Computed values

AlInGa2SbAs3 in Pm was studied in PBE+D3(BJ) (remark: doubtful: it includes the strain energy of another functional's geometry), where its ΔH_mix relative to AlInGa₂Sb₄ (Pm) and AlInGa₂As₄ (Pm) equals 3.614 meV/atom. Cs₂Ge₂I₃Br₃ in Cm was studied in PET-OMat-S+D3(BJ) (machine-learned potential), where its cell volume per atom equals 39.6 A^3/atom. SnSiO4 in Cmmm was studied in PBE, where its calculated E_g equals 2.17 eV. Within r2SCAN, an AgLaO₂(11-20) slab in P6₃/mmc (3.8 Å thick) (remark: doubtful: it includes the strain energy of another functional's geometry) is found to have a surface energy of 0.68 J/m^2. Ta₂HfC₃ in I4/mmm was studied in PBEsol, where its ΔE_f equals -0.80 eV atom⁻¹. Within LDA, a nanosheet of HfSe₂ in P6₃/mmc (thickness of 4 layers) is found to have an ionization potential (IP) of 5.95 eV. a GaIn₂As₃(010) slab in Cc (12.6 Å thick) was studied in vdW-DF-C09 (remark: doubtful: it includes the strain energy of another functional's geometry), where its surface energy equals 0.70 J/m^2. Within PBEsol, neutral antisite Nb on the vanadium sublattice in VNb₂Si₆ in C222 (36-atom supercell, referenced to the pure elements) is found to have a formation energy of -0.32 eV. Within LDA, a (10-10)-oriented film of Sn₂CdNi (film thickness ~7 Å, plane indexed on the ordered lattice, Ga replacing the outermost Sn atoms) is found to have a calculated E_g of 0.00 eV. ZnMg₂O₃ in P-6m2 was studied in PBEsol, where its calculated widest DOS gap near the Fermi level E_F equals 1.821 eV and its calculated E_gap (HOMO-LUMO) equals 1.821 eV. Within PBEsol, NbTa₃Hf₂N₆ in P-6m2 is found to have a density of electronic states g(E) within roughly 0.4 eV on either side of the Fermi level of 0.267 states/eV per atom. Within LDA, the (100) surface of TiSiGe in Fdd2 (6.1 Å film) is found to have a work function Φ of 4.08 eV. Within rev-vdW-DF2, alpha-SnSe in Pnma is found to have a lattice parameter a of 11.70 Å, a cell parameter along the b axis of 4.194 Å, a unit cell dimension c of 4.476 Å, a density of 5.978 g/cm3, a mean nearest-neighbour distance of 2.779 Å and an average interlayer spacing of 5.850 Å. Experiment gives it a = 11.507, b = 4.155, c = 4.447 Å (orthorhombic GeSe-type, Pnma setting, powder diffraction, on the paper's own axes) and a density of 6.179 g/cm³ (orthorhombic, 300 K). Within r2SCAN, a Th₃Si₂(101) slab in P4/mbm (3.6 Å thick) is found to have a density of electronic states g(E) within roughly 0.2 eV on either side of the Fermi level of 1.221 states/eV per atom. Within PBEsol, a sheet of Sn3S2Te2Se2 is found to have a mean nearest-neighbour distance of 2.677 Å, a distance between the outermost atomic planes of 3.635 Å, a lattice parameter a of 6.646 Å, a cell parameter along the b axis of 11.51 Å, a mean interatomic distance between selenium and its 3 nearest neighbouring atoms of 2.706 Å and a mean interatomic distance between tellurium and its 3 nearest neighbouring atoms of 2.903 Å. Within PBE, a neutral vacancy on the Al sublattice (site 1 of 3) in Al₃BP₄ in Cm (32-atom simulation cell) (remark: doubtful: the cell, or its vacuum, may be too small for this result) is found to have a total spin magnetic moment of the cell of 0.971 μ_B and a highest spin magnetic moment among all atomic sites of 0.155 μ_B.